Simulation summary

1. ScSi2TaO8 [I-4m2, tetragonal], uniaxially strained by -1% along [001]: PBE volume per atom 10.7 Å3/atom
2. Ru3Ni [P-6m2, hexagonal]: r2SCAN lowest optical phonon frequency at Γ (imaginary shown as negative) 128.9 cm^-1
3. Sr3HfVO7 [I4mm]: PBE ΔEf -3.01 eV atom⁻¹
4. VS2, 2D sheet: PBE ionisation energy 5.94 eV
5. Pb3F5I [Cmc2_1, orthorhombic]: PBEsol calculated direct band gap 3.604 eV
6. Ge2BiGaTe5 [P3m1, trigonal], P3m1 site ordering, fraction of unlike pairs = 10%: optB86b-vdW (remark: doubtful: it includes the strain energy of another functional's geometry) ΔEf -0.13 eV atom⁻¹
7. Na2H4NiSe2O10 [P-1, triclinic], biaxial ε∥ = -1%, (100) plane: MACE-MPA-0 (machine-learned potential) total energy per atom referenced to zero strain 0.584 meV/atom, avg. in-plane stress (+ = tension) -0.833 GPa
8. TlInP2 [R3m, rhombohedral], biaxial ε∥ = +1%, (11-20) plane: PBE lowest optical phonon frequency at Γ (imaginary shown as negative) 44.02 cm^-1
9. GaAlNP [P3m1, trigonal], biaxial ε∥ = -1%, (10-10) plane: PET-OMAD-S (machine-learned potential) total energy per atom referenced to zero strain 1.996 meV/atom, avg. in-plane stress (+ = tension) -2.155 GPa
10. KScF4 [I-4m2, tetragonal]: r2SCAN calculated density 2.750 g cm⁻³, mean distance to the closest neighbouring atom 2.050 Å, lattice constant a 7.687 Å, unit-cell edge length c 3.272 Å, mean Sc-site bond distance (CN = 4) 1.935 Å
11. CuInF4 [Cmmm]: MS2 total magnetic moment per atom 0.04 μB/atom
12. Al5P2As3 [R3m, rhombohedral]: r2SCAN average electron effective mass 0.32 m_0
13. BaCaFeNbO6 [F-43m]: PBE (remark: not the ground state; doubtful) total magnetic moment per atom 0.50 μB/atom
14. Cd2ZnCl6, 2D sheet, biaxial in-plane strain ε = +2.4%: r2SCAN+D3(BJ) conduction band minimum below the vacuum level 3.28 eV
15. AuInBr4 [P3m1, trigonal]: PBE+D3(BJ) density of electronic states g(E) within roughly 0.2 eV on either side of the Fermi level 1.122 states/eV per atom
16. SrZrO3 [P4mm, tetragonal]: PBEsol volume per atom 14.3 Å3/atom [expt.: SrZrO3 (Pnma): volume = 13.79 Å³/atom (diffraction)]